Simulation summary

formula	symmetry	system	theory	remark	computed bandgap [eV]	observed
ordered Mo0.5W0.5N	P3m1, #156	4/4 superlattice	PBEsol	-	0.0	-
hydrophilite (CaCl2)	-	-	PBE0@PBE	-	7.9	band gap 10.5 eV (single crystal, XPS and quantum yield)
SnSi2CGe2	Imm2, #44	-	TPSS	-	0.0	-
CrPCl	-	nanosheet, 2L, parallel, top-layer P over bottom-layer Cl	rev-vdW-DF2	-	0.0	-
CsLu2CAs	P4mm, #99	-	HSEsol	-	1.3	-
TaAs2	C2/m, #12	-	HSE06	doubtful: so small a gap may close between the k-points	0.1	-
ZrTi	P-6m2	1 + 1 superlattice	SCAN	-	0.0	-
CdZnSeTe	R3m, #160	-	PBE	-	0.6	-
Li2CuHgSb2	P3m1, #156	1/1 superlattice	rSCAN	-	0.0	-
zinc-blende AlP	F-43m	-	GW (G0W0 from PBEsol)	-	2.3	band gap 2.45 eV (zincblende, 298 K, indirect)
ordered TaAs0.5P0.5	Imm2, #44	-	PBEsol	-	0.0	-
LaScAg2O4	P2/m, #10	1/1 superlattice	B3LYP	-	4.2	-
GaSe	-	nanosheet	HSE06@PBE	-	2.8	-
In3AlAs2P2	Cm, #8	2/2 superlattice	GW (G0W0 from PBE)	-	1.2	-
SnGeSi2O8	Pm, #6	2/2 superlattice	PBE	-	2.3	-
SnPbSi2CGe3	Pm, #6	2/2 superlattice	PBEsol	-	0.0	-
MoS2	-	nanosheet, 180°-twisted bilayer with S in the hollow position	HSE03	-	1.7	-
MoSe2	-	nanosheet, bilayer, 180° twist, Se on top of Se	PBE	-	1.4	-
Ta2CN	Pmm2, #25	-	PBE	-	0.0	-
3R-MoSSe	-	-	B3PW91	-	1.6	MoSSe (P3m1): optical gap 1.78 eV (film, 1 layer, 0 K, photoluminescence of the neutral exciton)
Pb2Sn2S2TeSe	Pm	1 + 1 superlattice	PBEsol	doubtful: the gap is so narrow that the bands may be crossed or inverted	0.1	-
ordered Ba0.5Sr0.5F2	P4/mmm, #123	1/1 superlattice	r2SCAN	-	7.0	-
SnSSe	I212121	-	LDA	-	1.5	SnSSe (alloy, P-3m1): band gap 1.59 eV (nanostructure, diffuse reflectance)
SnPtS4	C2/m, #12	-	rev-vdW-DF2	-	0.7	-
TaS2	-	nanosheet, bilayer, parallel stacking, S over S	LDA (VWN)	-	0.0	-
WSSe	P-6m2, #187	-	GW (G0W0 from PBE)	doubtful	1.4	WSSe (P3m1): optical gap 1.84 eV (film, 1 layer, photoluminescence band centre)
Si	-	-	GFN1-xTB (tight binding)	-	0.6	band gap 1.12 eV (diamond cubic, 300 K, absorptance spectroscopy with Tauc analysis)
cubic CsSnBr3	Pm-3m	-	r2SCAN	-	0.8	-
ordered Hf0.5Ti0.5O2	Cmmm, #65	1/1 superlattice	GW (G0W0 from PBE)	-	3.8	Hf0.5Ti0.5O2 (orthorhombic, Pbcn): optical gap 3.42 eV (film, as deposited, indirect allowed transition, XPS Hf:Ti 0.48:0.52, optical absorption)
NaAgAu2O2	Cmme	1 + 1 superlattice	HSE06@PBE	-	2.2	-
CsRbSnCl6	R-3m	2 + 2 superlattice	PBE	-	2.3	-
GaAlS3	Cc, #9	-	GW (G0W0 from PBE)	-	3.4	-